Calculated properties

chalcopyrite CuInSe2 [I-42d] / PBEsol / calculated band-gap energy: 0.0 eV; vs expt.: band gap 1.04 eV (chalcopyrite, single crystal, 300 K, spectroscopic ellipsometry)
CdHg5S5Se [P3m1] / r2SCAN+D3(BJ) / calculated energy gap between occupied and unoccupied states: 0.000 eV
tetragonal Si₂GeC [P4̄m2] / MS2 / average volume per atom: 15 Å³/atom
rhombohedral ordered Hf₀.₅Zr₀.₅C (112̄0) [R3̄m], 4.9 Å film / PBE (remark: doubtful: it includes the strain energy of another functional's geometry) / E_surf: 3.5 J m-2
tetragonal InBN₂ [P4̄m2] / HSE06@PBE / calculated band-gap energy: 1.9 eV
orthorhombic ordered W₀.₅Mo₀.₅Si₂ [Cmme], neutral V_Si defect (next to 1 Mo, 5 Si and 4 W), 36-atom cell, from the pure elements / PET-OMat-S (machine-learned potential) / formation energy E_f: 2.2 eV
monoclinic PbBaS₂ [P2₁/c] / HSEsol / calculated band-gap energy: 2.2 eV
half-Heusler NiScSb (110) [F4̄3m], 10.7 Å film / r2SCAN / EA: 3.8 eV